First-principles data

C18H16Cl2N4Pd [P-1], at 2 GPa by DD-r2SCANH → calculated VBM–CBM gap 5.4 eV
Co1 Ni1 Ru2 Si4 Sr4 [Fmm2, no. 42] by HSE06 → calculated VBM–CBM gap 0.0 eV
Cu2 O3 S1 [P2_1/c, no. 14], +1.6% biaxial (010) strain at constant perpendicular cell length by HSE06 → calculated VBM–CBM gap 3.4 eV
Hg4 Se2 Sn1 Te3 [Imm2, no. 44] by HSE06 → calculated VBM–CBM gap 0.0 eV
Cu4 Pt1 Rh3 [P2/m, no. 10], pressure: 12 GPa by HSE06 → calculated VBM–CBM gap 0.0 eV
Bi2 O6 Sr1 [P-31m, no. 162] by HSE06 → calculated VBM–CBM gap 2.9 eV; vs observed: optical gap = 2.0 eV (diffuse reflectance)
Au2 Li1 Mn1 [Fm-3m, no. 225] by LDA → calculated VBM–CBM gap 0.0 eV
Cs2MnF5 [P4/mmm], +0.5% biaxial strain in the (001) plane by HSE06 (remark: not the ground state) → calculated VBM–CBM gap 3.2 eV
CaIn2CdCl6 [R3] by HSE12 → calculated VBM–CBM gap 4.6 eV
Pt2 Sn1 Y1 [P6_3/mmc, no. 194] by optB88-vdW → calculated VBM–CBM gap 0.0 eV
Co3 Zn4 [R-3m, no. 166] by LDA → calculated VBM–CBM gap 0.0 eV
C20H10N4S2 [P-1] by HSE06+D3(BJ) → calculated VBM–CBM gap 1.2 eV
Cu5 Ni4 Sn3 [P3m1, no. 156], +1% biaxial (11-20) strain at constant perpendicular cell length by r2SCAN → calculated VBM–CBM gap 0.0 eV
C18H14N2S4 [P2_1/c, no. 14], +1% biaxial (100) strain at constant perpendicular cell length by DD-r2SCANH → calculated VBM–CBM gap 3.9 eV
Hg2 U1 [P6/mmm, no. 191], biaxially strained by +1.2% in the (0001) plane by PBEsol+SOC → calculated VBM–CBM gap 0.0 eV
carbon dioxide (CO2) [P4_2/mnm, no. 136], pressure: 4 GPa by sX-LDA → calculated VBM–CBM gap 8.1 eV
C4 Hf2 Si1 Ti1 [P3m1, no. 156], ordered, space group P3m1, 40% unlike pairs by evGW0@r2SCAN → calculated VBM–CBM gap 1.5 eV
C2 Si2 Ta1 Ti3 [Pmm2, no. 25], pressure: 9 GPa by OFR2 → calculated VBM–CBM gap 0.0 eV
C1 Ge2 [C222_1, no. 20] by HSE06 → calculated VBM–CBM gap 0.0 eV
Hf3TaBi2As2 [P3m1], on the lattice of Hf3ZrBi2As2 by WC → calculated VBM–CBM gap 0.0 eV
C4H16Cl6N2Pt [Immm, no. 71] by B3LYP → calculated VBM–CBM gap 4.0 eV
magnesium scandium selenide (MgSc2Se4) [I-4, no. 82] by HSE06 → calculated VBM–CBM gap 3.0 eV; vs observed: MgSc2Se4 (Fd-3m): band gap = 2.3 eV (powder, optical absorption)
Br4 Li1 Y1 [P2/m, no. 10], +2% strain along the [010] axis, no transverse cell relaxation by HSEsol → calculated VBM–CBM gap 4.3 eV
C2 Ga1 Nb4 Pb1 [P-6m2, no. 187] by v2-sregTM → calculated VBM–CBM gap 0.0 eV